With PBE, we obtain for Ba2HgFeS4 (P4/mmm, tetragonal) (biaxially strained by -1% in the (110) plane) a density of states at the Fermi level of 0.297 states/eV per atom, a spin polarisation near the Fermi level of -77.56 % and a largest spin moment on one atom of 2.963 μB. With r²SCAN, we obtain for LiSc2Ga2 (P4/mbm, tetragonal) (biaxially strained by +2.4% in the (100) plane) an energy relative to the unstrained cell of 7.836 meV/atom and a mean in-plane stress, positive in tension of 2.617 GPa. With MACE-MPA-0 (machine-learned potential), we obtain for CoNi2Cu (P4mm, tetragonal) ((001) in-plane biaxial strain of -3%, no out-of-plane cell relaxation) an energy relative to the unstrained cell of 28.53 meV/atom and a mean in-plane stress, positive in tension of -15.00 GPa. Calculations on TlAlSSe (R3m, rhombohedral) (biaxially strained by +1.5% in the (0001) plane) with PBEsol yield a volume of 22.2 Å³ per atom. With r²SCAN+D3(BJ)-ATM, we obtain for MgZnO2 (R3m) a lowest optical phonon at the zone centre (negative if imaginary) of 120.0 cm⁻¹, a mean electronic relative permittivity of 3.468, a long-wavelength refractive index (mean over directions) of 1.862 and a birefringence (extraordinary less ordinary index) of -0.031. Calculations on ordered KCl0.5I0.5 (Amm2, orthorhombic) with LDA yield a formation energy of -2.11 eV per atom. With PBE, we obtain for InAl4P3As2 (R3m, rhombohedral) (biaxially strained by +0.8% in the (0001) plane) a strain normal to the (0001) plane of -0.401 %. Calculations on Hf2NbVSi4 (Pmmm, orthorhombic) with LDA (remark: doubtful: it includes the strain energy of another functional's geometry) yield a formation energy of -0.39 eV per atom. With SevenNet-0 (machine-learned potential), we obtain for Ru2PtAgAl4 (R-3m, rhombohedral) a bulk modulus of 171 GPa. With r²SCAN, we obtain for Ga4PSb3 (Pmm2) (on the lattice of In4PSb3) a mean distance to the nearest neighbour of 2.685 Å and a mean distance from the Ga site to its 4 nearest neighbours of 2.771 Å. Calculations on CuAu-ordered GaAlN2 (P-4m2) (at 12 GPa) with PBEsol yield a volume of 10.3 Å³ per atom. Calculations on PbSn3S4 (R-3m, rhombohedral) (at a pressure of 1.5 GPa) with PBE yield a change in volume of -2.618 %. With PET-OMat-S (machine-learned potential), we obtain for a two-dimensional crystal of ordered WSe0.5Te1.5 (+0.75% in-plane uniaxial strain perpendicular to the shortest lattice vector) (remark: without LO-TO splitting) a highest zone-center phonon of 259 cm⁻¹. Calculations on ordered ZnS0.625Se0.375 (P3m1, trigonal) (biaxially strained by +2% in the (0001) plane) with GLLB-SC yield a calculated smallest direct gap of 2.600 eV. Calculations on a two-dimensional crystal of ZrSSe with PBEsol yield a formation energy of -1.46 eV per atom. With PET-MAD-S 1.6 (machine-learned potential), we obtain for TaSbO5 (P2/m, monoclinic) a volume of 12.2 Å³ per atom. With SevenNet-l3i5 (machine-learned potential), we obtain for Zr2HfCN2 (P3m1) a volume of 12.4 Å³ per atom. When unstrained CsO2 (I4/mmm) is measured, the volume is 24.55 Å³/atom (diffraction). Calculations on tetragonal CsO2 (biaxially strained by -1% in the (001) plane) with AM05 yield a volume of 23.0 Å³ per atom. In the lab, TiC (Fm-3m) at ambient pressure shows a volume of 10.13 Å³/atom (diffraction). Calculations on TiC (P3m1, trigonal) (at a pressure of 4.5 GPa) with PBE yield a volume of 11.1 Å³ per atom. With PET-OMat-S (machine-learned potential), we obtain for Ta2Zr3Al (R32, rhombohedral) (remark: without LO-TO splitting) a highest zone-center phonon of 283 cm⁻¹. Calculations on L10 TiGa (P4/mmm) (+1.2% biaxial strain in the (001) plane) with PBEsol yield a lattice constant a of 2.813 Å, a lattice constant c of 3.860 Å, a density of 6.392 g/cm³, a mean distance to the nearest neighbour of 2.772 Å, a shortest distance from Ga to its first shell of neighbours of 2.772 Å and a longest distance from Ga to its first shell of neighbours of 2.813 Å. Calculations on ZrSiO4 (P-6m2, hexagonal) with r²SCAN (remark: doubtful) yield a hole mass (harmonic mean over directions) of 2.328 m_e. Calculations on LaPbAlTiO6 (P42/mmc, tetragonal) with AM05 (remark: doubtful: it includes the strain energy of another functional's geometry) yield an energy relative to the F-43m order of 10.11 meV/atom. With PBEsol, we obtain for Ti4GeCSn2 (Pm) a formation energy of -0.11 eV per atom. With PBEsol, we obtain for ordered Sc0.6In0.4N (R-3m, rhombohedral) (uniaxial ε_[0001] = +2%, ε⊥ = 0) a mean distance to the nearest neighbour of 2.277 Å, a shortest distance from In to its first shell of neighbours of 2.322 Å and a longest distance from In to its first shell of neighbours of 2.325 Å. Calculations on Hf2Zr3S10 (C2/m) with PBEsol (remark: doubtful: it includes the strain energy of another functional's geometry) yield a formation energy of -1.47 eV per atom. Calculations on ZrSn4S10 (P-3m1, trigonal) (biaxially strained by -0.8% in the (0001) plane) with PBE+D3(BJ) yield an energy relative to the unstrained cell of 1.432 meV/atom and a mean in-plane stress, positive in tension of -1.249 GPa. In experiments on CoFe0.5Al0.5 (Pm-3m), the ordered moment is 2.68 μB (film, 10 nm, for Fe, 300 K, XMCD sum rules). With PBEsol, we obtain for Co2FeAl (Cmmm, orthorhombic) (Cmmm-type order, 50% pairs of dissimilar atoms) a spin polarisation near the Fermi level of -1.56 % and a largest spin moment on one atom of 2.774 μB. Calculations on Sb2Se2Te (R3m) with r²SCAN+rVV10 yield a calculated band gap of 0.31 eV. With PBE, we obtain for TiSiS4 (P2) a formation energy of -0.68 eV per atom. With PBE, we obtain for WTiO4 (Cmmm, orthorhombic) (uniaxial ε_[001] = +1%, ε⊥ = 0) a density of states within about 0.2 eV of the Fermi level of 0.656 states/eV per atom, an energy relative to the unstrained cell of 1.292 meV/atom and a uniaxial stress, positive in tension of 3.660 GPa. In the lab, unstrained AgCl (Fm-3m) shows a highest zone-centre phonon of 119 cm⁻¹ (25 K, far-infrared reflection). Calculations on chlorargyrite (AgCl) (uniaxial ε_[001] = +3%, ε⊥ = 0) with r²SCAN (remark: without LO-TO splitting) yield a highest zone-center phonon of 115 cm⁻¹.